Crystal; Symmetry; System; measured; Functional; Remark; Result
Sr2LaTaO6; C2/m; -1% biaxial strain in the (001) plane; -; r²SCAN; -; calculated band gap 4.09 eV
rhombohedral W2Mn3Co; No. 166; keeping the Nb2Mn3Co lattice; -; PBEsol; -; density of states within about 0.2 eV of the Fermi level 1.118 states/eV per atom
hexagonal SrPtAg4; No. 187; -; -; TM; -; volume 20.3 Å³ per atom
ScAlO3; P21/m; -; -; r2SCAN+D3(BJ); -; formation energy -3.59 eV per atom
tetragonal ZrCu4Al8; No. 139; -; -; PBEsol; -; "elastic constant C33 222.1 GPa; elastic constant C44 54.63 GPa; Poisson's ratio (Hill average) 0.276; longitudinal speed of sound in a polycrystal 6.435 km/s; transverse speed of sound in a polycrystal 3.583 km/s; elastic Debye temperature 488.0 K"
rhombohedral barium hexafluorosilicate; No. 148; -; -; HSE06; -; "calculated smallest direct gap 9.984 eV; median energy of the optical transitions 19.44 eV"
tetragonal Mo2Ni; No. 140; +1.6% biaxial strain parallel to (001); -; r²SCAN; -; "density of states within about 0.2 eV of the Fermi level 1.012 states/eV per atom; energy relative to the unstrained cell 9.252 meV/atom; mean in-plane stress, positive in tension 6.656 GPa"
monoclinic Al4Te3Se3; No. 8; -; -; vdW-DF-C09; -; hole mass (harmonic mean over directions) 0.502 m_e
Mn2As2O7; C2/m; spins ferromagnetic; Mn2As2O7 (C2/m): volume = 12.57 Å³/atom (295 K, diffraction); r²SCAN; -; volume 12.7 Å³ per atom
trigonal Hf2CN4; No. 164; -; -; HSE06; -; "calculated smallest direct gap 3.837 eV; hole mass (harmonic mean over directions) 1.288 m_e"
Ba2Pb2Sb2O; I4/mmm; -; -; N12; -; formation energy -0.87 eV per atom
orthorhombic VPd2Au; No. 63; -; -; r²SCAN; not the ground state; "density of states within about 0.2 eV of the Fermi level 0.869 states/eV per atom; spin polarisation near the Fermi level 64.25 %; largest spin moment on one atom 1.886 μB; energy relative to the P4/mmm structure -7.75 meV/atom"
tetragonal Ru3Ni2Cu; No. 99; -; -; PET-OMat-S (machine-learned potential); without LO-TO splitting; highest zone-center phonon frequency 266 cm⁻¹
rhombohedral RbCuF6; No. 148; -; -; PBEsol; without LO-TO splitting; highest zone-center phonon frequency 635 cm⁻¹
epsilon-iron carbide; -; -1.5% biaxial strain parallel to (0001); -; MS0; -; "density of states within about 0.2 eV of the Fermi level 0.586 states/eV per atom; spin polarisation near the Fermi level -28.03 %; largest spin moment on one atom 2.173 μB"
Ti5Ta4Co; P4/mmm; -; -; PET-OMat-S (machine-learned potential); -; formation energy 0.01 eV per atom
dimorphite (tetraarsenic trisulfide); No. 62; -0.5% biaxial strain parallel to (001); -; SCAN; -; calculated band gap 2.32 eV
tetragonal Sr4Au3Sb; No. 139; -; -; PET-MAD-S 1.6 (machine-learned potential); -; formation energy -0.90 eV per atom
monoclinic InGaAl3Sb5; No. 8; -0.8% biaxial strain parallel to (001); -; r²SCAN; -; calculated smallest direct gap 1.091 eV
Lu2C2N4O; C2/c; -1.5% biaxial strain in the (001) plane; -; r²SCAN; -; "energy relative to the unstrained cell 4.576 meV/atom; mean in-plane stress, positive in tension -3.809 GPa"
cubic FeCo3N; No. 221; -; -; LDA; -; volume 9.8 Å³ per atom
tetragonal Ta2W2Ir; No. 139; -; -; vdW-DF3-opt2; -; density of states within about 0.2 eV of the Fermi level 0.737 states/eV per atom
orthorhombic Hf3Co6B3Si2Ge; No. 42; -2.25% biaxial strain parallel to (001); -; LDA+SOC; -; volume 11.0 Å³ per atom
RbBiV2O6; I-42m; -; -; LDA; -; "density of states within about 0.2 eV of the Fermi level 0.423 states/eV per atom; spin polarisation near the Fermi level 0.82 %; largest spin moment on one atom 0.324 μB"